Computed values

Compound  Space group  System  Theory  Remark  Result  experiment
tetragonal SrCaPBr (110)  P4/mmm  6.1 Å film  hybrid DFT (HSE06)  -  computed VBM–CBM gap 1.7 eV  -
orthorhombic FeB4 (010)  Pnnm  10.5 Å film  PET-OMat-S (machine-learned potential)  -  specific surface energy 3.8 J/m2  -
cubic PbGe (110)  F-43m  9.1 Å film  DFT (r2SCAN)  doubtful: it includes the strain energy of another functional's geometry  specific surface energy 0.6 J/m2  -
monoclinic In2GaAs3  Cm  -  DFT (PBE)  -  lattice parameter a 15.86 Å; b lattice parameter 4.258 Å; c 10.18 Å  -
chalcopyrite ZnGeP2 (110)  -  7.7 Å film  DFT (PBE)  doubtful: it includes the strain energy of another functional's geometry  specific surface energy 0.7 J/m2  -
hexagonal HfN (10-10)  P6_3/mmc  10.9 Å film  vdW-DF2  doubtful: it includes the strain energy of another functional's geometry  specific surface energy 1.8 J/m2  -
rhombohedral Ba2LaTaO6  R-3  tungsten-for-tantalum substitution, 1 in 4  DFT (PBEsol)  -  lattice parameter a 6.112 Å; c 14.65 Å; average distance from the impurity site to the 6 nearest atoms 1.958 Å; per-atom volume change ΔV/V0 -0.389 %  -
CuPt-ordered GaP0.5As0.5 (11-20)  -  8.0 Å film  PBE+D3(BJ)+SOC  -  E_vac − E_VBM 5.2 eV  -
cubic ordered Ta0.5Nb0.5Tc (110)  Fm-3m  9.0 Å film  SevenNet-0 (machine-learned potential)  -  specific surface energy 2.1 J/m2  -
trigonal LiNbO3  -  -  DFT (PBEsol)  -  lattice parameter a 5.133 Å; c 13.81 Å; crystal density 4.673 g cm⁻³; mean distance to the closest neighbouring atom 1.917 Å; average distance from Nb to its 6 nearest neighbors 1.997 Å  a = 5.151, c = 13.867 Å (powder XRD of ground crystal), density = 4.64 g/cm³ (trigonal 3m, single crystal)
GeC  Imm2  neutral H interstitial, 30-atom cell  DFT (PBEsol)  -  near-Fermi-level density of states (DOS, window half-width ≈ 0.4 eV) 0.265 states/eV per atom  -
orthorhombic CaBi2 (001)  Cmcm  11.3 Å film  DFT-LDA  -  work function Φ 4.1 eV  -
trigonal ordered Cd0.5Hg0.5Se0.5Te0.5 (11-20)  P3m1  8.9 Å film  DFT (PBEsol)  -  specific surface energy 0.2 J/m2  -
orthorhombic PdAuSn8 (010)  C222  11.8 Å film  DFT (PBE)  -  mean distance to the closest neighbouring atom 2.813 Å; slab thickness between the outermost nuclei 8.684 Å; smallest interatomic separation 2.776 Å  -
rhombohedral ScCdInO4 (11-20)  R3m  5.1 Å film  DFT (r2SCAN)  -  E_vac − E_VBM 5.5 eV  -
monoclinic MnCo2Pd3Ni6  Pm  -  PET-OMat-S (machine-learned potential)  -  mean atomic volume 12 Å³/atom  -
tetragonal ordered Sc0.75In0.25N  I4/mmm  neutral scandium monovacancy (site 2 of 2), 32-atom cell  DFT (PBEsol)  -  average outward relaxation of the first-neighbor shell around the defect 0.119 Å; maximum host-atom displacement Δr_max 0.128 Å  -
CSi3  P3m1  -  Tersoff (force field)  -  mean atomic volume 14 Å³/atom  -
cubic ordered AlSb0.25As0.75  P-43m  neutral antimony monovacancy, 32-atom cell, from the pure elements  DFT (r2SCAN)  doubtful: it includes the strain energy of another functional's geometry  ΔEf 4.2 eV  -
trigonal TaGeSi  P3_212  -  DFT (PBEsol)  -  heat of formation -0.4 eV per atom  -
trigonal NbAlN2 (11-20)  P-3m1  4.3 Å film  DFT-LDA  -  work function Φ 4.1 eV  -
D022 NbAl3  I4/mmm  Zr substituting for Nb, 1 in 9  DFT (PBE)  doubtful: it includes the strain energy of another functional's geometry  substitutional energy 0.0 eV  -
rhombohedral InSbTe3  R3m  -  PBE+D3(BJ)  -  lattice parameter a 4.264 Å; c 29.09 Å; crystal density 6.735 g cm⁻³; mean distance to the closest neighbouring atom 2.976 Å; mean spacing of neighbouring layers 9.698 Å  -
trigonal ordered GaSe0.25S0.75  P3m1  iodine-for-selenium substitution, 1 in 4  revPBE+D3(BJ)  doubtful: it includes the strain energy of another functional's geometry  substitutional energy 1.2 eV  -
NaCl-type LaTe  -  yttrium-for-lanthanum substitution, 1 in 16  DFT (r2SCAN)  -  substitutional energy 0.7 eV  -
HfB2  Cmmm  -  DFT (PBEsol)  -  near-Fermi-level density of states (DOS, window half-width ≈ 0.4 eV) 0.093 states/eV per atom  -
orthorhombic CoNiGeSi  Pmn2_1  neutral antisite silicon on the germanium sublattice, 32-atom cell, from the pure elements  DFT (r2SCAN)  doubtful: it includes the strain energy of another functional's geometry  ΔEf -0.6 eV  -
trigonal ordered Mg0.25Zn0.75S  P3m1  arsenic-for-sulfur substitution (site 2 of 4), 25% As  DFT (r2SCAN)  -  lattice parameter a 3.829 Å; c 13.15 Å; average distance from the impurity site to the 4 nearest atoms 2.466 Å; per-atom volume change ΔV/V0 2.800 %  -
ZrTaSnSe5S  -  sheet  DFT-LDA  -  near-Fermi-level density of states (DOS, window half-width ≈ 0.4 eV) 0.302 states/eV per atom  -
monoclinic GaAlNP  Pm  germanium-for-nitrogen substitution (next to 3 Al and 1 Ga), 1 in 8  DFT (PBEsol)  -  lattice parameter a 5.932 Å; b lattice parameter 3.522 Å; c 6.073 Å; average distance from the impurity site to the 4 nearest atoms 2.400 Å; per-atom volume change ΔV/V0 4.111 %  -
GeSi4C5  Cm  neutral Ge-on-C antisite (site 5 of 5), 30-atom cell, from the pure elements  DFT (r2SCAN)  doubtful: it includes the strain energy of another functional's geometry  ΔEf 4.0 eV  -
rhombohedral La2TiBiO6  R3  -  hybrid DFT (HSE06)  doubtful  computed largest eigenvalue gap in the neighborhood of the Fermi level 1.655 eV  -